Simulation summary

Formula & Symmetry & Case & Method & Remark & Result & measured \\
\hline
Cs2KSnOF5 & I4mm & - & r²SCAN & - & volume 20 Å3/atom & - \\
Ta2Mn3Al & P4/mmm & -3.6% biaxial strain in the (110) plane, other dimensions held & GGA-PBEsol & - & average nearest-neighbor distance 2.488 Å; minimum first-shell distance around Ta 2.509 Å; d_max from Ta to its first coordination shell 2.980 Å & - \\
C6H10N22O4 & P-1 & pressure: 1.5 GPa & rVV10 & - & softest optical mode frequency at q = 0 (negative if unstable) 58.60 cm⁻¹ & - \\
YSc3In2N6 & Amm2 & - & r²SCAN & - & me* 0.42 m0 & - \\
CoPt & Amm2 & - & r²SCAN & - & volume 13 Å3/atom & CoPt (P4/mmm): volume 13.34 Å³/atom (diffraction) \\
WAu2 & P6/mmm & - & r²SCAN & - & elastic stiffness constant C13 117.9 GPa; elastic stiffness constant C33 523.7 GPa; elastic stiffness constant C44 33.58 GPa; Poisson's ratio from the Hill-averaged bulk and shear moduli 0.376; vL (polycrystal) 4.014 km/s; transverse elastic wave velocity in the polycrystal 1.791 km/s & - \\
LaTaO4 & Pbca & - & HSE06 & - & volume 14 Å3/atom & volume 13.66 Å³/atom (diffraction) \\
Hf3Co4Ga & P4/mmm & - & PBEsol+SOC & - & total magnetic moment per atom 0.2 μB per atom & - \\
Sc5Ag4Zn & P4/mmm & -4.5% uniaxial strain parallel to [110] & MS-PBEl & - & calculated bandgap energy 0.0 eV & - \\
CrRh12Zn3 & P4/mmm & - & PET-OMat-S (machine-learned potential) & - & formation enthalpy -0.1 eV/atom & - \\
Be2SSe & I-42d & - & PET-OMAD-S (machine-learned potential) & - & elastic stiffness constant C44 71.94 GPa; Poisson's ratio from the Hill-averaged bulk and shear moduli 0.223; vL (polycrystal) 6.792 km/s; transverse elastic wave velocity in the polycrystal 4.054 km/s; elastic-constant Debye temperature TD 536.1 K & - \\
zinc-blende BeS & F-43m & -1.5% biaxial strain in the (111) plane & HSE06 & - & calculated minimum direct band gap 6.543 eV; hole effective mass (harmonic mean over directions) 0.440 m0; strain-induced change in total energy 5.033 meV/atom; avg. in-plane stress (+ = tension) -3.825 GPa & - \\
MnZn & P4/mmm & on the lattice of MnAl & WC & - & total magnetic moment per atom 1.5 μB per atom & - \\
Pb4SnSe3Te2 & I4mm & -1% biaxial strain parallel to (001) & HSE06 & - & volume 31 Å3/atom & - \\
Hf2ZrTaW4Si4 & Amm2 & - & MS-B86bl & - & formation enthalpy -0.4 eV/atom & - \\
1T-PtS2 & - & - & BEEF-vdW & doubtful: it relaxed to a cell whose proportions differ from the given one's by over 8% & bulk modulus 31 GPa & - \\
Li2BaSiO4 & I-42m & -2% biaxial strain in the (100) plane & B3PW91 & - & strong-absorption edge at α = 10 × 10⁴ cm⁻¹ 8.004 eV; reflectance R at λ = 589 nm 6.656 %; real refractive index (589 nm) 1.695; extinction coefficient at 589 nm 0.000; real refractive index (193 nm) 1.894; extinction coefficient at 193 nm 0.000 & - \\
Sr3MoO6 & P21/c & - & TASK & - & calculated minimum direct band gap 3.283 eV & - \\
MgIn2CdCl6 & R3 & - & GGA-PBEsol & - & elastic-constant Debye temperature TD 136.0 K & - \\
LaPdCuZn & R3m & -0.5% biaxial strain parallel to (0001) & HSE06 & - & calculated bandgap energy 0.0 eV & - \\
RuTi2O6 & P312 & - & HLE17 & - & density of states N(E) averaged over approximately EF ± 0.2 eV 0.311 states/eV per atom; spin polarization near EF -100 %; maximum site-projected spin moment 1.400 μB & - \\
Co3PtAl2 & Cm & - & HISS & - & density of states N(E) averaged over approximately EF ± 0.2 eV 0.237 states/eV per atom; spin polarization near EF -5.50 %; maximum site-projected spin moment 1.925 μB & - \\
NiGe2 & Fm-3m & - & GGA-PBEsol & - & bulk modulus 126 GPa & - \\
CsIBr6 & C2/m & - & LDA & - & calculated bandgap energy 1.0 eV & - \\
MnOs4Co2Pd & I4/mmm & - & HSE06 & doubtful: the cell isn't fully relaxed & total magnetic moment per atom 1.0 μB per atom & - \\
Cs2Li2RhO4 & Immm & +3% biaxial strain in (001), no Poisson relaxation & GGA-PBEsol & - & total magnetic moment per atom 0.1 μB per atom & - \\
LiCd2InTe4 & I-42m & - & HSE06 & - & calculated bandgap energy 2.0 eV & - \\
FeIrAs & P-62m & on the lattice of FeCoAs & PBEsol+DMFT & - & maximum PM-phase persistent d-shell moment 1.454 μB; maximum short-time (τ = 0) d-shell moment 2.091 μB; m*/m_band 3.044 & - \\
Nb4W5 & P-3m1 & - & GGA-PBEsol & - & volume 16 Å3/atom & - \\
Cu6SnMoS8 & F-43m & [110]–[001] shear strain: +5.4% & LDA & doubtful: the differences between the cells may be largely numerical noise or rounding & me* 0.19 m0 & - \\
MnRuGe & P63/mmc & - & SevenNet-l3i5 (machine-learned potential) & without LO-TO splitting & highest-frequency Γ mode without LO–TO splitting 279 cm⁻¹ & - \\
WNi7 & I4/mmm & - & PET-OMat-S (machine-learned potential) & - & formation enthalpy 0.0 eV/atom & - \\